{"formula": "Cu₂In₃", "sg": "C2/m", "case": "under 7.5 GPa pressure", "xc": "r²SCAN", "density of electronic states g(E) within roughly 0.2 eV on either side of the Fermi level [states/eV per atom]": 0.312}
{"formula": "MoCo₃", "sg": "P6̄m2", "experiment": "MoCo3 (P63/mmc): volume 11.69 Å³/atom (diffraction)", "xc": "r²SCAN", "average volume per atom [A^3/atom]": 12}
{"formula": "orthorhombic calcium fluoride", "case": "under 2.5 GPa pressure", "experiment": "CaF2 (Fm-3m) at ambient pressure: volume 13.59 Å³/atom (diffraction)", "xc": "PBEsol+D3(BJ)", "average volume per atom [A^3/atom]": 12}
{"formula": "hexagonal barium titanate", "experiment": "BaTiO3 (P4mm): smallest direct gap 3.05 eV (298 K, optical absorption)", "xc": "HSE06", "calculated minimum direct band gap [eV]": 3.291}